DFT results

According to r2SCAN+rVV10, Sc4TeS2 [R-3m] has a V/N of 20.8 Å³ per atom. At the r²SCAN level, Ca2BeN2 [I4/mmm] shows a shear modulus G of 44 GPa and a Young's modulus (Y) of 113 GPa. At the perturbation theory (r2SCAN) level, CeBa₃Te₇ [Imm2] shows a high-frequency dielectric constant used as input to AMSET of 10.4. At the r2SCAN+rVV10 level, AlHf₃C₂ MAX phase shows a V/N of 15.1 Å³ per atom. According to r²SCAN, Zn2SiTe4 [Pnma] has a net spin moment of 0.00 μB/atom. At the r²SCAN level, LiNbF₆ (lithium hexafluoroniobate) [R3̄] shows a r2SCAN high-frequency relative permittivity of 2.20. According to PBEsol with the coupling to phonons, RuNb₈ [I4/mmm] has an electronic heat capacity coefficient γel of 30.77 mJ/(mol K²). At the r2SCAN+U+rVV10 level, Cu₂PO₄F [C2/c] shows a maximum local moment m_max of 0.78 μ_B, a saturation magnetic polarisation Js of 0.00 T and an E(lowest non-FM order) − E(FM) of -7 meV per magnetic atom. According to r²SCAN, Sc7Ni2S2 [Imm2] has a volumetric mass density of 4.01 g/cc, an energy relative to the most stable decomposition products of 1 meV per atom, an atomisation energy per atom of 4.90 eV per atom and a density of states at the Fermi level of 0.72 per eV per atom. At the r2SCANh level, CaAl₂O₄ (monocalcium aluminate) [P2₁] shows a V/N of 12.7 Å³ per atom. Experiment gives CaAl2O4 (P21/c) a volume of 12.73 Å³/atom (diffraction). At the r2SCAN+rVV10 level, Nd₂PbSi₂Se₈ [C2/c] shows a bulk modulus of 41 GPa. According to r²SCAN, Zr5Si2Bi [I4/mcm] has a volumetric mass density of 7.25 g/cc, an energy relative to the most stable decomposition products of -12 meV per atom, an atomisation energy per atom of 5.78 eV per atom and a density of states at the Fermi level of 0.77 per eV per atom. At the BSE on r2SCAN level, C₂SF₁₃As [P2₁/c] shows a linear dichroism in C K-edge XAS of 16.40 Mb and a BSE core-exciton binding energy of the first C K-edge peak of 5.3 eV. At the r2SCAN+rVV10 level, rock-salt scandium monosulfide [Fm3̄m] shows a V/N of 17.5 Å³ per atom. In the lab, it shows a volume of 17.23 Å³/atom (diffraction). According to DD-r2SCANH with spin-orbit coupling, Pb₂Sb₂O₇ (lead antimonate) [Ima2] has a calculated E_gap of 3.82 eV. At the r²SCAN level, DyK₃Sb₂O₆ [P3̄m1] shows a volumetric mass density of 4.58 g/cc and an energy relative to the most stable decomposition products of -50 meV per atom. At the HSE level, PdLi₂O₃ [C2/m] shows an E_form of -1.29 eV per atom. According to r²SCAN, Cd₆Pd(111) [Cmcm] has a work function Φ of 4.11 eV. At the r²SCAN level, Zr2Te3 [C2/m] shows a net spin moment of 0.00 μB/atom. At the r2SCAN+U level, V₂TiLi₂O₆ [C2/m] shows a maximum local moment m_max of 1.47 μ_B, a saturation magnetic polarisation Js of 0.00 T and an E(lowest non-FM order) − E(FM) of -40 meV per magnetic atom. According to r²SCAN, Rh₆Ho₂B [Fm3̄m] (remark: 4f moments left out) has a net spin moment of 0.00 μB/atom. At the r²SCAN level, the (001) surface of SrGaTaO5 [C2/c] shows a γ_surf of 1.29 J/m2. According to r2SCAN+rVV10, Ga₅As₃Te₃ [Cm] has a net spin moment of 0.00 μB/atom. According to r²SCAN, Ti₃CN₂ [P3̄m1] has a volumetric mass density of 5.24 g/cc, an energy relative to the most stable decomposition products of 11 meV per atom, an atomisation energy per atom of 6.85 eV per atom and a density of states at the Fermi level of 0.37 per eV per atom. At the r²SCAN level, L21 SnCuRh₂ shows a ρph(300 K) along the best-conducting direction (r2SCAN) of 4.76 micro-ohm cm, a resistivity ratio of the least conductive to the most conductive direction at the r2SCAN level of 1.00, a phonon-limited resistivity at 77 K from the Ziman formula (r2SCAN) of 0.81 micro-ohm cm, a r2SCAN phonon-limited TCR at 300 K of 0.356 % per K, a Drude mean free time of electrons at 300 K from the r2SCAN functional of 39.7 fs and a Drude plasma frequency calculated with r2SCAN of 5.09 eV. According to Boltzmann equation in r2SCAN, TiLa₂O₅ [Cmcm] has a proportion of κL due to wave-like phonon tunnelling at 300 K (Boltzmann equation, r2SCAN) of 16.38 %, a κL anisotropy (max/min) at 300 K from the r²SCAN phonon BTE of 2.67, a lattice contribution to the thermal conductivity along the least conducting axis at 300 K, calculated by solving the BTE with the r²SCAN functional of 1.76 W m-1 K-1, a mean ratio of phonon line width to phonon frequency at 300 K (DFT-BTE, r2SCAN) of 4.19 % and a Tr(κL)/3 (r2SCAN, T = 300 K) of 3.11 W m-1 K-1. According to r²SCAN, BaSi₄O₉ [P6̄c2] has a r2SCAN high-frequency relative permittivity of 2.75. At the r²SCAN level, Ga₂AgNaO₄ [P3̄m1] (temperature: 300) shows a LTC in the direction of easiest heat flow at 300 K from the phonon Boltzmann equation at the r2SCAN level of 15.79 W m-1 K-1, a directionally averaged lattice thermal conductivity κl at 300 K for a monoisotopic composition (Peierls–Boltzmann equation, r2SCAN) of 13.14 W m-1 K-1, a r2SCAN BTE 4ph share of heat-carrying phonon scattering at T = 300 K of 7.7 %, a phonon mean-free-path at a normalised accumulated thermal conductivity of 0.5 at 300 K (Peierls–Boltzmann equation, r²SCAN) of 25.8 nm, a lattice thermal conductivity along the a axis at 300 K from the Boltzmann transport equation with r2SCAN of 15.79 W m-1 K-1 and a lattice thermal conductivity along the b axis at 300 K (BTE, r2SCAN) of 15.79 W m-1 K-1. At the HSE06+D3 level, SiSeS [P21/c] (temperature: 300) shows a κL along the highest-κL direction (BTE, HSE06, 300 K) of 6.30 W m-1 K-1, a directionally averaged lattice thermal conductivity κL of the isotopically pure crystal at 300 K from the HSE06 phonon BTE of 3.60 W m-1 K-1, a four-phonon scattering fraction for heat-carrying phonons at 300 K (BTE, HSE06) of 13.0 %, a phonon MFP at 50% of cumulative κL at 300 K from the HSE06 Boltzmann transport equation of 22.1 nm, an a-axis lattice thermal conductivity at 300 K (BTE, HSE06) of 1.43 W m-1 K-1 and a HSE06 phonon thermal conductivity in the b direction at 300 K from Boltzmann transport theory of 3.17 W m-1 K-1. At the r2SCAN+rVV10, with independent particles level, Sb₄Te₂Se [R3̄m] shows an extinction coefficient k of the film at 248 nm of 2.19 and an index of refraction of the film at 248 nm of 0.79. At the an optimally tuned hybrid with spin-orbit coupling level, Ga₃SiCN₃ [Pmn2₁] shows a calculated E_gap of 3.84 eV. At the r2SCAN+rVV10 level, Hf₇CeO₁₆ [P1] shows a V/N of 11.4 Å³ per atom.